Cd(C5H3O2N2)(N3) (P21/c): calculated and measured properties

### Volume
| source | value | notes |
|---|---|---|
| r²SCAN | 12.24 Å³/atom | calculated |
| r2SCAN+rVV10 | 11.5 Å³/atom | calculated |
| r2SCAN+D4 | 11.73 Å³/atom | calculated |
| expt. | 11.88 Å³/atom | 293 K, diffraction |